ThP2N4 (C2) by r2SCAN -> net magnetic moment μ 0.00 μ_B/atom
Ca2Ni2Cu (Immm) by r2SCAN -> net magnetic moment μ 0.00 μ_B/atom
InSe (I4/mmm) by r2SCAN+rVV10 -> volumetric mass density 6.54 g cm⁻³, energy above the lowest-energy combination of other phases 39 meV/atom, cohesive energy 3.29 eV atom⁻¹, DOS(EF) 0.05 per eV per atom [expt.: InSe (phase not stated): density 5560 kg/m³]
jadeite (NaAlSi2O6) (C2/c) by r2SCAN+rVV10 -> cell volume per atom 10.0 Å^3/atom [expt.: volume 10.03 Å³/atom (diffraction)]
MgP4O6Cl10 (P-1) by r2SCAN+U, scaled to measurement -> r2SCAN+U-derived photon energy of Mn(II) emission 1.99 eV
Zr2TiN (Immm) by PBEsol -> G 71 GPa, modulus of elasticity 183 GPa
AgMnF6 (P-1) by r2SCAN+U -> bulk modulus B0 34 GPa
B1 ScS by r2SCAN+rVV10 -> elongation of the Wulff shape 1, Wulff shape flatness 1, percentage area of the main crystallographic form in the equilibrium habit 100 %, Wulff-averaged surface energy 0.774 J/m2, 5 nm particle formation energy -2.024 eV atom⁻¹
Ba4MgAg3 (Pmm2), neutral Ag vacancy by r2SCAN -> change in total cell magnetization due to one vacancy 0.01 μB
Hf15RhSi16 (Cm) by r2SCAN -> G 83 GPa, modulus of elasticity 211 GPa
Fe7GaAl4 (P4/mmm) by r2SCAN -> cell volume per atom 12.4 Å^3/atom
Hg2BeTe3 (Cmc21), C interstitial defect (C_{i}) by r2SCAN+rVV10 -> change in cell volume induced by one extra carbon atom 6.1 Å3, net spin moment change of the simulation cell after inserting one carbon atom 0.00 μB
HgSn2As2 (R-3m) by r2SCAN+rVV10 -> ΔEf 0.02 eV atom⁻¹
PtSO4 (C2/c) by HSE06 -> calculated minimum vertical gap between the valence and conduction bands 3.68 eV
CrP2 (C2/m) by revTPSS -> volumetric mass density 5.13 g cm⁻³, DOS(EF) 0.19 per eV per atom
CF4 (C2/c) by HSE06 -> calculated band gap 12.15 eV
SnHPO3 (Cc) by the study of doping limits (r2SCAN+rVV10, against HSE06's band edges) -> n-type doping limit below the CBM 1.69 eV, p-type doping limit relative to the valence band maximum 1.27 eV
GaBP2 (I-42d) by DD-r2SCANH with spin-orbit coupling -> difference between the lowest direct and fundamental band gaps (E_dir − Eg) in DD-r2SCANH 0.13 eV
ZrCoSi (Pnma) by r2SCAN -> volumetric mass density 6.68 g cm⁻³, energy above the lowest-energy combination of other phases -37 meV/atom, cohesive energy 5.84 eV atom⁻¹, DOS(EF) 0.45 per eV per atom
Li3AsO4 (Pmn21) by PBE0 -> ΔEf -2.01 eV atom⁻¹ [expt.: formation enthalpy -1702 kJ/mol (298 K, Barin's thermochemical tables)]
LiRhIn2 (Fm-3m) by PBEsol -> volumetric mass density 8.50 g cm⁻³, DOS(EF) 0.36 per eV per atom
chalcopyrite-type BeSiP2 by r2SCAN -> volumetric mass density 2.46 g cm⁻³, energy above the lowest-energy combination of other phases -153 meV/atom, cohesive energy 4.26 eV atom⁻¹
Mo13O33 (C2) by r2SCAN -> G 72 GPa, modulus of elasticity 190 GPa
Hf6Ni16Si7 (Fm-3m) by r2SCAN -> net magnetic moment μ 0.00 μ_B/atom
Mn3V2Si3O12 (Ia-3d) by r2SCAN+U -> volumetric mass density 4.34 g cm⁻³, energy above the lowest-energy combination of other phases 14 meV/atom
CaY3 (P-6m2) by r2SCAN+rVV10 -> volumetric mass density 3.65 g cm⁻³, energy above the lowest-energy combination of other phases 40 meV/atom, cohesive energy 3.77 eV atom⁻¹, DOS(EF) 0.73 per eV per atom
BiCo2O6 (P42/mnm) by r2SCAN -> calculated band gap 0.00 eV
cubic perovskite BaTiO3 by r2SCAN+rVV10 -> volumetric mass density 6.13 g cm⁻³, energy above the lowest-energy combination of other phases 6 meV/atom, cohesive energy 6.61 eV atom⁻¹ [expt.: density 6.017 g/cm³ (cubic, above 393 K)]
chalcopyrite ZnGeAs2 by r2SCAN+rVV10 -> ΔEf -0.21 eV atom⁻¹ [expt.: formation enthalpy -73.2 kJ/mol]
NdCoAsH (P4/nmm), (101) surface by r2SCAN -> WF 4.12 eV
(100) rock-salt ZrN surface (Fm-3m) by RPBE (remark: on (100), with the saddle 0.05 eV below the gas) -> Ea(H2O(g) dissociative adsorption, RPBE) 0.00 eV
β-V2N (P-31m) by r2SCAN -> elongation of the Wulff shape 1.12, Wulff shape flatness 1, percentage area of the main crystallographic form in the equilibrium habit 58 %, Wulff-averaged surface energy 2.68 J/m2, 5 nm particle formation energy -0.870 eV atom⁻¹, sphericity of the Wulff shape 0.93